Calculated properties

C2H8CdI2N4Te2 (space group P21/c)
functional: r²SCAN+rVV10
remark: doubtful: it includes the strain energy of another functional's geometry
energy of formation: -0.30 eV per atom

TiFePd2 (space group I4/mmm)
functional: WC
remark: doubtful
density of states within about 0.2 eV of the Fermi level: 0.699 states/eV per atom
mean Fermi velocity: 3.669 10⁵ m/s
spin polarisation near the Fermi level: -44.67 %
largest spin moment on one atom: 2.683 μB

Sc2Te3 (space group Fmm2)
functional: r²SCAN+D3(BJ)
volume: 30.4 Å³ per atom
observed: Sc2Te3 (Fddd): volume 29.41 Å³/atom (298 K, diffraction)

PSnTe3 (space group P-1)
functional: BEEF-vdW
density of states within about 0.4 eV of the Fermi level: 0.390 states/eV per atom

Re2Se5Sn2Te3 (space group P3m1)
functional: optB86b-vdW
calculated band gap: 0.00 eV

BaLaMg2Ni (space group P4/mmm)
functional: AM05
energy of formation: -0.06 eV per atom

CoMnNi2 (space group C2/m)
functional: PBEsol
net moment: 1.30 μB per atom

C8H6IN (space group P-1)
functional: LDA
mean electron mass: 3.39 electron masses

Cu5Zn4Ga (space group P4/mmm)
functional: PBEsol
lowest optical phonon at the zone centre (negative if imaginary): 65.32 cm⁻¹

AuBr2I3K2 (space group P-1)
functional: r²SCAN
energy of formation: -1.11 eV per atom

Ag3AuSe2 (space group R32)
functional: LDA
volume: 20.5 Å³ per atom
observed: Ag3AuSe2 (I4132): volume 20.52 Å³/atom (diffraction)

Co3CuTaTi (space group R3m)
functional: EAM (force field)
shear modulus (Hill average): 68.17 GPa
Young's modulus (Hill average): 180.7 GPa
elastic constant C11: 271.7 GPa
elastic constant C12: 127.7 GPa
elastic constant C13: 119.1 GPa
elastic constant C33: 275.8 GPa

HfPdS6Zr (space group P1), -2% biaxial strain parallel to (010)
functional: WC
remark: doubtful
hole mass (harmonic mean over directions): 0.914 m_e

C5SeTi6 (space group C2/m)
functional: PBEsol
density of states within about 0.4 eV of the Fermi level: 0.314 states/eV per atom

NbS6Sn2 (space group C2/m), uniaxial strain ε = -1.5% along [001]
functional: r²SCAN+D3(BJ)
lattice constant a: 13.34 Å
lattice constant b: 3.558 Å
lattice constant c: 8.576 Å
density: 4.372 g/cm³
mean distance to the nearest neighbour: 2.505 Å
shortest distance from Nb to its first shell of neighbours: 2.469 Å

CaF5Fe (space group Immm)
functional: HSE06
calculated band gap: 5.00 eV

AsAu2Ba4P (space group P2/m)
functional: r²SCAN
elastic Debye temperature: 158.1 K

BeZn6Te7 (space group R3)
functional: PBEsol
energy of formation: -0.39 eV per atom

Ta2Se3 (space group P21/m), +0.75% biaxial strain in the (100) plane
functional: PET-OMAD-S (machine-learned potential)
volume: 19.6 Å³ per atom

Cu4MgP2 (space group R-3m), uniaxial strain ε = -1% along [11-20]
functional: PBEsol
volume: 13.4 Å³ per atom

Nb3Ru (space group Pm-3n), uniaxial strain ε = +1% along [111]
functional: r²SCAN
volume: 17.0 Å³ per atom

C3H5N9 (space group P-1), -1.5% biaxial strain in the (001) plane
functional: HSE06+D3
longest distance from N to its first shell of neighbours: 1.438 Å
strain normal to the (001) plane: 1.460 %

BiHg2InSr (space group C2/m), +2% biaxial strain parallel to (010)
functional: LAK
calculated band gap: 0.00 eV

Ba3Ge2O8Sr (space group Amm2), under +1.5% shear between [100] and [010]
functional: WC
calculated smallest direct gap: 2.564 eV

AgMgPd2 (space group F-43m)
functional: r²SCAN
volume: 16.0 Å³ per atom

AsIn (space group Cmcm)
functional: PBEsol
calculated band gap: 0.00 eV
observed: AsIn (cubic, F-43m): band gap 0.36 eV (300 K)

NiPdPt10 (space group P2/m)
functional: r²SCAN
remark: doubtful
volume: 15.2 Å³ per atom

SbP3 (space group R3)
functional: r²SCAN
lattice constant a: 8.446 Å
lattice constant c: 4.475 Å
density: 3.869 g/cm³
mean distance to the nearest neighbour: 2.317 Å

LiO2Y (space group P4/nmm)
functional: rev-vdW-DF2
calculated band gap: 1.44 eV

Fe2Ge2U (space group I4/mmm)
functional: rVV10
net moment: 0.27 μB per atom

ST12 Ge, +1% biaxial strain parallel to (001)
functional: HSE06
calculated band gap: 0.92 eV

Al3Co2 (space group P63/mmc), at 6 GPa
functional: MS-B86bl
density of states within about 0.2 eV of the Fermi level: 0.741 states/eV per atom